ordered In0.2Ga0.4Al0.4As (R3m) by GGA-PBE => formation energy -0.38 eV per atom
ordered Si0.5Ge0.5 (P-3m1), +1.2% biaxial strain in the (0001) plane by GW (G0W0@PBE) (remark: doubtful: the step to a band edge, which was taken from another method's bands, may not hold here) => computed band gap 0.66 eV [observed: Si0.5Ge0.5 (alloy, amorphous): optical gap 1.43 eV (film, hydrogenated a-Si,Ge:H, about 50 at.% Ge, magnetron sputtered, Tauc plot)]
TaNbN2 (P-6m2), -2% uniaxial strain along [0001] by GGA-PBE => energy relative to the unstrained cell 10.85 meV/atom, uniaxial stress, positive in tension -15.59 GPa
ordered Ga0.75Al0.25As (P3m1) by GLLB-SC => hole mass (harmonic mean over directions) 0.178 m_e
FeS (P4/nmm) by LDA (VWN) => computed band gap 0.00 eV [observed: FeS (P-62c): band gap 0.1 eV (p-type)]
CoNi3Si4 (R3), +2% biaxial strain in the (0001) plane, other dimensions held by GGA-PBEsol => density of states within about 0.2 eV of the Fermi level 0.349 states/eV per atom
TaInC2 (P63mc) by GGA-PBEsol => formation energy 0.50 eV per atom
SnBr2, nanosheet by PET-OMat-S (machine-learned potential) (remark: without LO-TO splitting) => highest zone-center phonon frequency 156 cm⁻¹
ordered TiSnS3.5Se0.5 (P3m1), +0.8% uniaxial strain along [1-100] by PBE+D3(BJ) => lattice constant a 3.560 Å, lattice constant c 23.12 Å, density 4.184 g/cm³, mean transverse strain -0.173 %
rutile GeO2, +1.5% biaxial strain in the (001) plane by GGA-PBE => lattice constant a 4.553 Å, lattice constant c 2.883 Å, density 5.813 g/cm³, mean distance to the nearest neighbour 1.897 Å, shortest distance from Ge to its first shell of neighbours 1.897 Å, longest distance from Ge to its first shell of neighbours 1.987 Å [observed: unstrained GeO2 (P42/mnm): a = 4.396 Å (298 K, X-ray powder diffraction); unstrained GeO2 (α, tetragonal, P42/mnm): density 6.239 g/cm³ (293 K)]
ordered W0.25Mo0.75Te2 (Imm2) by DFT-LDA (remark: doubtful) => mean electron effective mass 0.55 electron masses
Zn2As2O7 (C2/m) by GGA-PBEsol => volume 11.9 Å³ per atom [observed: Zn2As2O7 (C2/c): volume 12.13 Å³/atom (240 K, diffraction)]
ordered Ba0.5Ca0.5TiO3 (Amm2), +1% biaxial strain in the (001) plane by GGA-PBE (remark: without LO-TO splitting) => highest zone-center phonon frequency 699 cm⁻¹
CSi3 (P3m1), +3.6% shear strain between [0001] and [1-100] by GGA-PBEsol => mean distance to the nearest neighbour 2.018 Å, shortest distance from C to its first shell of neighbours 1.913 Å, longest distance from C to its first shell of neighbours 2.020 Å
B20-type MnGe by GGA-PBEsol => formation energy -0.19 eV per atom
GeBiGaTe4 (I-4m2), on the lattice of GeBiSbTe4 by GGA-PBEsol => density of states within about 0.2 eV of the Fermi level 0.660 states/eV per atom
IrPt2NiSi4 (Pm) by DFT-LDA => lattice constant a 5.348 Å, lattice constant b 3.485 Å, lattice constant c 5.885 Å, density 11.41 g/cm³, mean distance to the nearest neighbour 2.359 Å, β of the conventional cell 90.03 °
Cd2HgS3 (P3m1), -1% biaxial strain in the (0001) plane by GGA-PBE => hole mass (harmonic mean over directions) 0.153 m_e, energy relative to the unstrained cell 1.818 meV/atom, mean in-plane stress, positive in tension -0.953 GPa
TaGdO4 (P2/c) by CHGNet 0.3.0 (machine-learned potential) => lowest optical phonon at the zone centre (negative if imaginary) 86.82 cm⁻¹
ordered Hf0.5Ti0.5O2 (P2/c), +1% uniaxial strain along [001] by MACE-MPA-0 (machine-learned potential) => volume 11.4 Å³ per atom
CeEu3O4 (Amm2), at 15 GPa by HSE => largest spin moment on one atom 6.531 μB
Mo5B6 (Cmmm), +3% biaxial strain in the (010) plane, other dimensions held by GGA-PBEsol => mean distance to the nearest neighbour 2.077 Å, shortest distance from Mo to its first shell of neighbours 2.308 Å, longest distance from Mo to its first shell of neighbours 2.503 Å
HfRuN2 (P-6m2) by MS2 (remark: doubtful) => mean Fermi velocity 2.901 10⁵ m/s
W3MoO8, sheet by HSE06@PBE => electron affinity 4.71 eV
ordered MnS0.5Se0.5 (P-6m2), at 5 GPa by PET-OMat-S (machine-learned potential) => volume 15.7 Å³ per atom
WVSi2 (Pmm2), +3.6% biaxial strain in the (010) plane, other dimensions held by PBEsol+SOC => density of states within about 0.2 eV of the Fermi level 0.654 states/eV per atom, mean Fermi velocity 3.127 10⁵ m/s
CdTeMoO6 (P-421m) by GLLB-SC (remark: doubtful) => hole mass (harmonic mean over directions) 5.131 m_e
AlGaO3 (Pm-3m), on the lattice of ScAlO3 by DFT-LDA => mean distance to the nearest neighbour 1.938 Å, mean distance from the Ga site to its 12 nearest neighbours 2.531 Å
SrCeO3 (P3m1), -1% biaxial strain in the (0001) plane by GGA-PBEsol (remark: doubtful) => hole mass (harmonic mean over directions) 3.491 m_e
Mo3Nb2TiN6 (P3m1) by PET-OMAD-S (machine-learned potential) => volume 10.0 Å³ per atom
HgAg5SbO6 (P-31c), -3.6% biaxial strain in the (11-20) plane by GGA-PBE => lattice constant a 5.942 Å, lattice constant c 12.03 Å, density 8.308 g/cm³, mean distance to the nearest neighbour 2.106 Å, shortest distance from Sb to its first shell of neighbours 2.017 Å, longest distance from Sb to its first shell of neighbours 2.045 Å
Ga2MnTi (Cmmm) by GGA-PBEsol => density of states within about 0.2 eV of the Fermi level 0.652 states/eV per atom, spin polarisation near the Fermi level 4.18 %, largest spin moment on one atom 2.496 μB